Calculated properties

We ran r²SCAN on β-RuP4 [P-1, #2] and found that its magnetic moment per atom is 0.00 μB per atom.
We ran r²SCAN on LuFe2Ge2 [I4/mmm, #139] and found that its magnetic moment per atom is 1.05 μB per atom.
We ran PBE on YCr(BO3)2 [R-3, #148] and found that its largest atom-resolved magnetic moment is 2.43 μB, its saturation magnetic polarisation Js is 0.00 T and its min(E_non-FM) − EFM is -1 meV per magnetic atom.
We ran r²SCAN on GdNiSi [P-6m2, #187] and found that its ΔHf is -0.75 eV per atom.
When Tl3PS4 [I-43m, #217] is calculated with r²SCAN, the theoretical band gap Eg is 2.19 eV. Experiment gives Tl3PS4 (Pnma) a band gap of 2.0 eV (from S K emission and absorption edges, error 0.2 eV, X-ray emission and absorption).
We ran r²SCAN+U on NiWO4 [I41md, #109] (remark: the magnetic order is undecided) and found that its largest atom-resolved magnetic moment is 1.69 μB, its saturation magnetic polarisation Js is 0.36 T and its min(E_non-FM) − EFM is 0.4 meV per magnetic atom. As measured, NiWO4 (P2/c) has an ordered moment of 2.25 μB (single crystal, for Ni, single-crystal neutron diffraction).
When Sr2YTaO6 [R-3] is calculated with r²SCANh, the volume is 14.1 A^3/atom. Experiment gives Sr2YTaO6 (P21/c) a volume of 14.04 Å³/atom (293 K, diffraction).
When Na2V3O5 [Cm, #8] is calculated with r²SCAN+U, the volume is 10.4 A^3/atom.
We ran r²SCAN+rVV10 on LiMo2O4 [P-1, #2] and found that its magnetic moment per atom is 0.00 μB per atom.
When Mn9Be4Al3 [I4/mmm, #139] is calculated with r²SCAN, the crystallographic density Dx is 5.26 g/cm^3, the cohesive energy of the solid is 3.55 eV per atom and the electronic density of states at the Fermi level N(EF) is 0.553 per eV per atom.
We ran PBEsol on MnB2O4 [C2/c] (compare: mixture) and found that its volume calculated with the PBEsol functional is 8.27 A^3/atom, its PBEsol formation energy is -2.133 eV per atom and its PBEsol max. site moment is 4.07 μB.
When GeF4 [I41/amd, #141] is calculated with r²SCAN+rVV10, the volume is 15.2 A^3/atom. As measured, GeF4 (I-43m) has a volume of 16.50 Å³/atom (diffraction).
We ran r²SCAN on La2Mn2FeGe5 [P4mm, #99] and found that its crystallographic density Dx is 6.75 g/cm^3, its E_compound − E_competing phases is 87 meV per atom, its cohesive energy of the solid is 4.31 eV per atom and its electronic density of states at the Fermi level N(EF) is 0.40 per eV per atom.
We ran r²SCAN+U on Cr2F5 [C2/m, #12] and found that its theoretical smallest direct gap is 2.08 eV.
We ran r²SCAN+rVV10 on FeCrF6 [P42nm] and found that its energy separation between spin-up and spin-down conduction band minima is 2.64 eV.
When AgAsSe2 [P2/c] is calculated with r²SCAN, the crystallographic density Dx is 4.89 g/cm^3 and the cohesive energy of the solid is 2.78 eV per atom.
We ran r²SCAN+rVV10 on BaCuScTe3 [Cmcm] and found that its ΔHf is -1.37 eV per atom.
When Mg3Ru4Sb3 [I4/mmm] is calculated with derived from the RPA on formation and cohesion (on PBEsol's orbitals), the formation energy per magnesium atom in the random phase approximation is -0.99 eV.
When KBeF3 [Pnma, #62] is calculated with r²SCAN+rVV10, the crystallographic density Dx is 2.51 g/cm^3, the E_compound − E_competing phases is 4 meV per atom and the cohesive energy of the solid is 4.90 eV per atom.
When Cu3Ni2S12 [P2/m, #10] is calculated with r²SCAN+rVV10, the ΔHf is -0.23 eV per atom.
When Na5Bi2 [R-3m, #166] is calculated with r²SCAN, the volume is 28.5 A^3/atom.
When Zr2O3 [Pnma] is calculated with PBE, the crystallographic density Dx is 6.74 g/cm^3, the cohesive energy of the solid is 7.37 eV per atom and the electronic density of states at the Fermi level N(EF) is 0.34 per eV per atom.
We ran PBEsol+DMFT at 600 K, paramagnetic on VO [P63/mmc, #194] (double counting: following, kelvin: 600) and found that its DMFT spectral gap in the paramagnetic state is 1.5 eV, its largest long-lived local moment along one axis in paramagnetic DMFT is 2.8 μB and its largest instantaneous local magnetic moment along one axis from DMFT is 2.90 μB.
We ran PBE on KCrF4 [P4/mmm, #123] and found that its magnetization μ_0M (PBE) is 0.00 T.
When NaAgSnTe2 [P4/nmm, #129] is calculated with HSEsol, the magnetic moment per atom is 0.00 μB per atom.
We ran HSE06 on AgTaO3 [R-3c, #167] and found that its volume is 12.2 A^3/atom. When AgTaO3 (R3c) is measured, the volume is 12.10 Å³/atom (diffraction).
We ran PBE on Sc3AlHf3O12 [R3, #146] and found that its crystallographic density Dx is 6.89 g/cm^3, its E_compound − E_competing phases is 22 meV per atom and its cohesive energy of the solid is 7.23 eV per atom.
When Hf3Ga2 [P4/mbm, #127] is calculated with r²SCAN, the modulus of elasticity in shear is 80 GPa and the Young's modulus (Y) is 200 GPa.
We ran r²SCAN+U on Ca2YMo3O8 [R-3m, #166] and found that its magnetic moment per atom is 0.00 μB per atom.
When Ba2B5O9Cl [Cc, #9] is calculated with r²SCAN, the volume is 13.4 A^3/atom. Measurements on Ba2B5O9Cl (Pnn2) find a volume of 13.24 Å³/atom (293 K, diffraction).
We ran r²SCAN+rVV10 on Ra2BiCuSe4 [Cmc21, #36] and found that its ΔHf is -1.28 eV per atom.
We ran PBE on LaCo2As2 [P4/nmm, #129] and found that its largest atom-resolved magnetic moment is 0.80 μB, its saturation magnetic polarisation Js is 0.10 T, its magnitude of the spin polarisation P at the Fermi energy is 0.0 % and its min(E_non-FM) − EFM is 2 meV per magnetic atom. Experimentally, LaCo2As2 (I4/mmm) has a net moment of 0.176 μB/atom (with 1.98 Co atoms per formula unit, at 10 K, from the magnetisation in a field, on a polycrystal).